According to MACE-MPA-0 (machine-learned potential), Al4CdCuO8 (F-43m) has a shear modulus (Hill average) of 67.61 GPa, a Young's modulus (Hill average) of 178.8 GPa, an elastic constant C11 of 219.8 GPa, an elastic constant C12 of 141.9 GPa, an elastic constant C44 of 97.76 GPa and a Poisson's ratio (Hill average) of 0.322. According to GGA-PBEsol, ordered AlAs0.5Sb0.5 (Pmn2_1) (uniaxial strain ∥ [010]: -3%) (remark: doubtful) has a static dielectric constant of 13. At the HSE06@PBE level, a two-dimensional crystal of ordered HfSe0.75S1.25 (-2.4% in-plane biaxial strain) shows an electron affinity of 4.9 eV. At the GGA-PBEsol level, defect chalcopyrite Al2CdS4 shows a theoretical smallest direct gap of 2.847 eV. Measurements on Al2CdS4 (I-4) find an optical gap of 3.94 eV (assuming a direct transition, at 85 K, from optical transmittance and reflectance, on a single crystal). According to DFT-LDA, ordered Ga0.5Al0.5N (P3m1) (sheared by +4.5% between the [11-20] and [1-100] axes) has a mean distance to the nearest neighbour of 1.893 Å, a shortest distance from Al to its first shell of neighbours of 1.885 Å and a longest distance from Al to its first shell of neighbours of 1.903 Å. According to GGA-PBEsol, GaIn2P3 (I-4m2) ((001) in-plane biaxial strain of -2%) has a lattice constant a of 3.965 Å, a lattice constant c of 17.61 Å, a density of 4.706 g/cm³, a mean distance to the nearest neighbour of 2.443 Å, a shortest distance from In to its first shell of neighbours of 2.510 Å and a longest distance from In to its first shell of neighbours of 2.519 Å. According to GGA-PBEsol, Os3Pb2Y (P6/mmm) (under 3 GPa) has a theoretical band gap of 0.0 eV. According to r²SCAN, C2SiZr (R3m) (remark: without LO-TO splitting) has a highest zone-center phonon frequency of 777 cm-1. According to PET-MAD-S 1.6+D3(BJ) (machine-learned potential), HgSO4 (F-43m) (at 6 GPa) has a volume of 23 Å³/atom. Experimentally, HgSO4 (Pmn21) at ambient pressure has a volume of 12.65 Å³/atom (diffraction). At the HSE level, a two-dimensional crystal of BiMnSbTe4 shows an ionization energy of 5.2 eV. According to GGA-PBE, Ge2Si3Sn (P3m1) (+2% uniaxial deformation along [1-100], cell otherwise fixed) has a mean distance to the nearest neighbour of 2.461 Å, a shortest distance from Ge to its first shell of neighbours of 2.412 Å and a longest distance from Ge to its first shell of neighbours of 2.593 Å. According to GGA-PBE, ordered InP0.8As0.2 (I-4m2) ((001) in-plane biaxial strain of +1.5%) has a lattice constant a of 4.313 Å, a lattice constant c of 29.50 Å, a density of 4.679 g/cm³, a mean distance to the nearest neighbour of 2.606 Å, a shortest distance from In to its first shell of neighbours of 2.599 Å and a longest distance from In to its first shell of neighbours of 2.662 Å. According to GGA-PBEsol, InPd3 (Pm-3m) has a density of 11.52 g/cm³, a mean distance to the nearest neighbour of 2.807 Å, a lattice constant a of 3.970 Å and a shortest distance from Pd to another atom of 2.807 Å. At the revPBE level, Al2CdPd (Fm-3m) shows a density of states within about 0.2 eV of the Fermi level of 0.582 states/eV per atom and a mean Fermi velocity of 7.519 10⁵ m/s. According to HSE06@PBE, a two-dimensional crystal of ordered BaSn0.5Ge0.5S2 (remark: doubtful) has an electron affinity of 2.1 eV. At the GGA-PBEsol level, O6Si2Sn (C222) shows a longest distance from Si to its first shell of neighbours of 1.624 Å. At the SevenNet-0+D3(BJ) (machine-learned potential) level, CdCu2O4Sn (C2/m) ((100) in-plane biaxial strain of -3.6%) shows an energy relative to the unstrained cell of 18.15 meV/atom and a mean in-plane stress, positive in tension of -5.943 GPa. At the PBE+D3(BJ) level, AuBiH4O4 (P2/m) shows a mean distance from the Au site to its 2 nearest neighbours of 2.028 Å. At the GGA-PBEsol level, Cl3PY2 (P4/mmm) (-4.5% (100) biaxial strain, out-of-plane dimension fixed) shows a density of states within about 0.2 eV of the Fermi level of 0.216 states/eV per atom, an energy relative to the unstrained cell of 70.34 meV/atom and a mean in-plane stress, positive in tension of -10.44 GPa. At the GGA-PBE level, LaScO3 (P3m1) shows a density of 5.431 g/cm³, a mean distance to the nearest neighbour of 2.197 Å, a lattice constant a of 3.711 Å, a lattice constant c of 5.945 Å and a mean distance from the Sc site to its 4 nearest neighbours of 2.112 Å. Experimentally, LaScO3 (perovskite, Pnma) has a density of 5.786 g/cm³ (from unit-cell volume). At the GGA-PBEsol level, CuGaO8W2 (P2) (uniaxial strain ∥ [001]: -2.4%) shows an energy relative to the unstrained cell of 4.281 meV/atom and a uniaxial stress, positive in tension of -5.341 GPa. According to rSCAN, SrSnSe3 (P63/mmc) (remark: doubtful: it includes the strain energy of another functional's geometry) has a formation energy of -0.9 eV/atom. According to GGA-PBE, GeSi2O6 (C222) (+0.5% uniaxial strain along [010]) has a longest distance from O to its first shell of neighbours of 1.760 Å and a mean transverse strain of -0.164 %. According to r²SCAN, ordered Sn0.25Si0.25Ge0.5 (R3m) ((0001) in-plane biaxial strain of -3%) has a theoretical band gap of 0.0 eV.